rSCAN gives the (1 1 0) surface plane of B1 lithium chloride (16.1 Å film) an electron affinity (EA) of 1.21 eV.
PET-MAD-S 1.6 (machine-learned potential) gives the (100) surface of ZrTi5N6 [C2/m] (19.2 Å film) a γ_surf of 1.61 J m-2.
PBEsol predicts that a (001) film of MoPt2 (about 12 Å thick, with Ag for the outermost Pt) has a mean nearest-neighbor separation of 2.712 angstrom, a geometric thickness (center to center of the outermost atoms) of 11.33 angstrom and a nearest-neighbor distance between a substituted site and the rest of the film of 2.845 angstrom.
PBEsol gives the (1 0 0) surface plane of Ba1 O6 Sr1 Zr2 [I-42m] (5.8 Å film) a calculated band gap of 3.73 eV.
PBEsol gives ordered Ge0.25Si0.75 [C2/m] a volume per atom of 20.6 Å³ per atom.
HSE06@PBE gives a 2D sheet of antimony(III) telluride [Pnma] (1 layer) an electron affinity (EA) of 3.83 eV.
r2SCAN gives Ni substituting for Pt (site 2 of 3) in Pt3PdSi4 [Pm] (1 in 12) (remark: doubtful: it includes the strain energy of another functional's geometry) a substitutional energy of 0.45 eV.
PBE gives the (0 1 0) surface plane of Be3 S4 Se2 Zn3 [Cm] (11.2 Å film) an electron affinity (EA) of 3.26 eV.
HSE06@PBE gives the (11-20) surface of NaSnN [P63mc] (8.3 Å film) an electron affinity (EA) of 2.74 eV.
PBEsol predicts that ilmenite-type ZnTiO3 [R-3] has a volume per atom of 10.2 Å³ per atom.
PBE gives the (11-20) surface plane of C2 Pb1 Si1 [P3m1] (5.1 Å film) a mean nearest-neighbor separation of 1.851 angstrom, a film thickness measured between the outermost atomic centers of 4.089 angstrom and a shortest interatomic distance d_min of 1.476 angstrom.
PBE+D3(BJ) gives Cd substituting for Ga (next to 1 Ga and 3 Se) in In2Ga2SSe3 [P3m1] (12.5% Cd) (remark: doubtful) a total spin magnetic moment of the cell of 0.215 μB and a maximum atom-resolved spin moment of 0.019 μB.
r2SCAN predicts that the (0 0 1) surface plane of alpha-cristobalite-like carbon dioxide [P4_12_12] (12.7 Å film) has a calculated band gap of 6.32 eV.
PBE+D3(BJ) gives a 2D sheet of Mo2 S2 Se1 Te1 [Pm] (1 layer) a mean nearest-neighbor separation of 2.480 angstrom, a geometric thickness (center to center of the outermost atoms) of 3.457 angstrom, a lattice parameter along the a axis of 3.271 angstrom and a unit-cell parameter b of 5.649 angstrom.
PBE0@PBE predicts that a sheet of SnSSe [P3m1] (2 layers) has an electron affinity (EA) of 4.64 eV.
PBE predicts that Au1 Fe1 Pd6 [P4/mmm] has a lattice parameter along the a axis of 3.948 angstrom and a cell parameter along the c axis of 7.854 angstrom.
HSE06 gives GeSiO4 [Cmmm] a calculated band gap of 4.57 eV.
r2SCAN predicts that FeSi-type RuSi [P213] has a calculated band gap of 0.29 eV. In experiments on it, the band gap is 0.31 eV (activated resistivity).
LDA predicts that the (1 0 0) surface plane of ferroelectric orthorhombic hafnia (5.2 Å film) (remark: doubtful: it includes the strain energy of another functional's geometry) has a γ_surf of 1.77 J m-2.
rSCAN gives Ba2 O6 Sn1 Ti1 [P4/mmm] a calculated band gap of 2.57 eV.
PBE predicts that 6R-calcium disilicide [R-3m] has a lattice parameter along the a axis of 3.878 angstrom, a cell parameter along the c axis of 30.35 angstrom, a theoretical density of 2.425 g/cc, a mean nearest-neighbor separation of 2.613 angstrom and a shortest interatomic distance d_min of 2.386 angstrom. Experimentally, it has a = 3.89, c = 30.5 Å (CaSi2 type) and a density of 2.5 g/cm³ (C12).
r2SCAN predicts that Ga substituting for Si in Si [Ia-3] (1 in 32) has a substitutional energy of 0.42 eV.
LAK predicts that S substituting for P in LiCu2P2 [I4/mmm] (25% S) has a DOS within ~0.4 eV of EF of 0.192 states/eV per atom.
PBE gives Bi2 Pb1 Sn1 [P3m1] a DOS within ~0.2 eV of EF of 0.291 states/eV per atom.
PBEsol gives a (311) thin film of strontium (about 8 Å thick, with Ca for the outermost Sr) a mean nearest-neighbor separation of 3.879 angstrom, a geometric thickness (center to center of the outermost atoms) of 6.422 angstrom and a nearest-neighbor distance between a substituted site and the rest of the film of 3.625 angstrom.
LDA predicts that the (100) surface of TiMoN [I-4m2] (6.4 Å film) has a WF of 4.20 eV.
LDA gives the (001) surface of HfZr2N3 [I4/mmm] (13.7 Å film) (remark: doubtful: it includes the strain energy of another functional's geometry) a γ_surf of 1.87 J m-2.
PBE predicts that C2 Cr1 Ti1 [R-3m] has a DOS within ~0.4 eV of EF of 0.579 states/eV per atom.
PBEsol predicts that scandium tantalate [Pc] has a lattice parameter along the a axis of 5.003 angstrom, a unit-cell parameter b of 5.069 angstrom and a cell parameter along the c axis of 5.133 angstrom.
PBE predicts that the (1 0 0) surface plane of ordered InSe0.5S0.5 [Pmn2_1] (4.1 Å film) has a γ_surf of 0.18 J m-2.
PBEsol predicts that In1 La2 O6 Sc1 [R3] has a formation energy from the elements of -3.10 eV per atom.
SCAN predicts that a N-on-Se substitution (N_Se) in CdI2-type hafnium diselenide (1 in 18) (remark: doubtful: it includes the strain energy of another functional's geometry) has a substitutional energy of 0.40 eV.